Computed values

| Compound | Symmetry | Case | Functional | Remark | Result | experiment |
|---|---|---|---|---|---|---|
| ordered MgAl$_{0.5}$In$_{1.5}$O$_4$ | R$\bar{3}$m | at the lattice parameters of Mg$_2$AlGa$_3$O$_8$ | hybrid DFT (HSE06) | - | calculated electronic band gap 4.83 eV | - |
| delafossite CuGaO2 | R-3m | - | DFT (r2SCAN) | - | volume 10.9 A^3/atom | volume 11.32 Å³/atom (diffraction) |
| BaCaLaNbO$_6$ | I$\bar{4}$ | - | r²SCAN+D3(BJ)-ATM | - | highest zone-center phonon frequency of the computed cell 776.0 cm⁻¹ | - |
| LuAg$_2$ | I4/mmm | - | DFT (PBEsol) | - | ab-plane ρ × λ 14.97 10⁻¹⁶ Ω m²; ρ$_0$ × λ (∥ c) 17.58 10⁻¹⁶ Ω m² | - |
| MnFePt2 | I-4m2 | - | PBEsol+DMFT | - | largest long-lived d-shell local moment in the paramagnetic state 3.793 Bohr magnetons; max. d-shell μ$_{inst}$ 3.922 Bohr magnetons | - |
| LaZr$_2$Ga$_2$ | I4/mmm | - | PET-OMat-S (machine-learned potential) | - | lowest zone-center optical phonon frequency (negative if imaginary) 80.97 cm⁻¹ | - |
| VTe$_2$ | P6$_3$mc | - | DFT (LDA) | - | magnetic moment per atom 0.28 μB/atom | - |
| LuBS$_3$ | C2/m | - | r²SCAN+D3(BJ)-ATM+SOC | - | formation enthalpy -1.33 eV atom⁻¹ | - |
| CsRb$_4$AgO$_2$Te | P4/mmm | - | hybrid DFT (HSE06) | doubtful: it includes the strain energy of another functional's geometry | Cs$_5$AgO$_2$Te–Rb$_5$AgO$_2$Te mixing energy (P4/mmm endmembers as reference) 2.002 meV/atom | - |
| SrMg$_2$Cu$_2$ | I4/mmm | - | optB88-vdW | without LO-TO splitting | highest-frequency Γ mode without LO–TO splitting 277 cm⁻¹ | - |
| MgBiAsO$_4$ | Cm | - | DFT (r2SCAN) | - | ρ 6.137 g cm⁻³; mean nearest-neighbour distance 1.984 Å; cell length a 10.15 Å; lattice constant b 3.220 Å; lattice parameter c 6.752 Å; conventional unit-cell parameter β 114.1 degrees | - |
| ordered AgBSe$_{0.5}$Te$_{1.5}$ | C2 | +1.5% equibiaxial strain in (001) | DFT (LDA) | - | volume 21.9 A^3/atom | - |
| ordered Sn$_{0.4}$Si$_{0.6}$ | Imm2 | under 1.5 GPa pressure | DFT (r2SCAN) | - | average DOS within approximately ±0.2 eV of the Fermi level 0.052 states/eV per atom | - |
| scheelite ScVO$_4$ | - | -0.75% equibiaxial strain in (001) | DFT (r2SCAN) | - | cell length a 4.815 Å; lattice parameter c 10.70 Å; ρ 4.283 g cm⁻³; mean nearest-neighbour distance 1.798 Å; smallest first-neighbour distance of vanadium 1.724 Å; longest V bond length in the first coordination shell 1.724 Å | unstrained ScVO4 (I41/amd): density 3600 kg/m³ |
| InMg | P4/mmm | - | TPSS | doubtful | ⟨v$_F$⟩ 12.70 10⁵ m/s | - |
| YAlO$_3$ | Pnma | uniaxial [100] strain of +2.4% | DFT (r2SCAN) | - | cell length a 5.454 Å; lattice constant b 7.327 Å; lattice parameter c 5.153 Å; ρ 5.287 g cm⁻³; mean nearest-neighbour distance 1.974 Å; smallest first-neighbour distance of yttrium 2.258 Å | YAlO3 (Pnma): a = 5.32 Å (powder XRD, on the paper's own axes); unstrained YAlO3 (perovskite, Pnma): density 5.35 g/cm³ (from unit-cell volume) |